rutile TiO2 (space group P42/mnm) | PBE (remark: doubtful: it includes the strain energy of another functional's geometry) | formation energy: -3.01 eV per atom; vs experimental value: formation enthalpy = -945 kJ/mol (rutile, 298.15 K)
Zn₃SSeTe (space group P3m1, No. 156) | r²SCAN0 | calculated smallest direct gap: 2.237 eV
In2GaPSb2 (space group Imm2) | PBE | volume: 31.1 Å³ per atom
TiPtSi2 (space group Pmmm) | PBEsol | volume: 13.9 Å³ per atom
Nb₂CoInS₂ (space group Pm, No. 6), biaxial ε∥ = -1.5%, (001) plane | SevenNet-0 (machine-learned potential) | energy relative to the unstrained cell: 4.428 meV/atom | mean in-plane stress, positive in tension: -2.905 GPa
Li₈SiGeO₈ (space group Amm2, No. 38) | PBEsol0 | calculated smallest direct gap: 6.977 eV
TaV3C4 (space group Pm-3m) | PBEsol | lowest optical phonon at the zone centre (negative if imaginary): 192.1 cm⁻¹
SrCaAsI (space group Pmm2, No. 25), (001)-plane biaxial strain: +1%, cell clamped out of plane | PBEsol | hole mass (harmonic mean over directions): 0.849 m_e | energy relative to the unstrained cell: 1.120 meV/atom | mean in-plane stress, positive in tension: 0.451 GPa
CuPt-ordered In₀.₅Ga₀.₅As | PET-OMAD-S (machine-learned potential) | formation energy: -0.23 eV per atom
FeCoB2 (space group P21/m) | r²SCAN+rVV10 | volume: 7.8 Å³ per atom
WMo₃Se₆Te₂ (space group P3m1, No. 156) | rev-vdW-DF2 | electron effective mass: 0.56 electron masses
Ag4CuInSn2 (space group Pm), -3% biaxial strain in the (010) plane, other dimensions held | r2SCAN (remark: doubtful) | energy relative to the unstrained cell: 19.72 meV/atom
Mg3Sb2 (space group P-3m1), -2.25% biaxial strain in the (0001) plane, other dimensions held | PBEsol | lowest optical phonon at the zone centre (negative if imaginary): 81.03 cm⁻¹
LaZn₂ (space group P6/mmm, No. 191), under +1.5% shear between [1-100] and [0001] | PET-OMat-S (machine-learned potential) | lowest optical phonon at the zone centre (negative if imaginary): 108.5 cm⁻¹
PbCdS2 (space group R-3m) | AM05 | formation energy: -0.46 eV per atom
SnSrHf2O6 (space group P4/mmm) | MACE-MPA-0 (machine-learned potential) | formation energy: -3.05 eV per atom
Mn₂Fe₅Ni (space group Amm2, No. 38) | PET-OMat-S (machine-learned potential) | volume: 11.3 Å³ per atom
WMoS₂Se₂ (space group P-6m2, No. 187) | PBE | electron effective mass: 0.63 electron masses
Zr₂VRu₃Si₃ (space group Amm2, No. 38), biaxial ε∥ = +2.4%, (001) plane | PBEsol | density of states within about 0.2 eV of the Fermi level: 0.698 states/eV per atom | spin polarisation near the Fermi level: 23.17 % | largest spin moment on one atom: 0.935 μB
ordered In₀.₇₅Ga₀.₂₅Te (space group Cmmm, No. 65) | r2SCAN | density of states within about 0.2 eV of the Fermi level: 0.427 states/eV per atom
Al₃AsSb₂ (space group P3m1, No. 156), under +4.5% shear between [0001] and [1-100] | PBE | energy relative to the unstrained cell: 5.218 meV/atom | shear stress: 1.327 GPa
HfMoO₅ (space group I4mm, No. 107), under 7.5 GPa pressure | r2SCAN | volume: 18.0 Å³ per atom
MgAl₂O₄ (space group R3m, No. 160) | LAK | hole mass (harmonic mean over directions): 2.079 m_e
Ni₄FeRu₃ (space group R-3m, No. 166), under 2.5 GPa pressure | RPBE | density of states within about 0.2 eV of the Fermi level: 1.431 states/eV per atom | spin polarisation near the Fermi level: -18.49 % | largest spin moment on one atom: 2.668 μB
ordered Si₀.₅Ge₀.₂Sn₀.₃ (space group R3m, No. 160), biaxial ε∥ = -3%, (0001) plane | PBEsol (remark: doubtful) | density of states within about 0.2 eV of the Fermi level: 0.239 states/eV per atom | energy relative to the unstrained cell: 18.80 meV/atom
2-MnP4 (space group P-1) | PBEsol | formation energy: -0.47 eV per atom
monoclinic BaBiO₃ (space group C2/m, No. 12), under uniaxial strain of -1% in the [010] direction | r2SCAN | lattice constant a: 10.66 Å | lattice constant b: 6.089 Å | lattice constant c: 6.231 Å | density: 7.939 g/cm³ | mean distance to the nearest neighbour: 2.257 Å | shortest distance from Bi to its first shell of neighbours: 2.121 Å; vs experimental value: BaBiO3 (monoclinic distorted perovskite, C2/m): a = 6.182, b = 6.136, c = 8.663 Å (ceramic, 300 K, X-ray powder diffraction, on the paper's own axes); unstrained BaBiO3 (orthorhombic): density = 7.88 g/cm³
KScSn₂O₆ (space group Amm2, No. 38) | SCAN (remark: doubtful: it includes the strain energy of another functional's geometry) | formation energy: -2.19 eV per atom
Li₂MnF₆ (space group P-3m1, No. 164) | r2SCAN | magnetic moment: 0.33 μB per atom
YCr₃Fe₉ (space group Imm2, No. 44) | PBE | formation energy: 0.00 eV per atom
MnFeNi2 (space group C2/m), +2% uniaxial strain along [100] | MACE-MPA-0 (machine-learned potential) (remark: not the ground state) | volume: 11.6 Å³ per atom
RbScF₄ (space group P4/mbm, No. 127) | PBE | volume: 17.8 Å³ per atom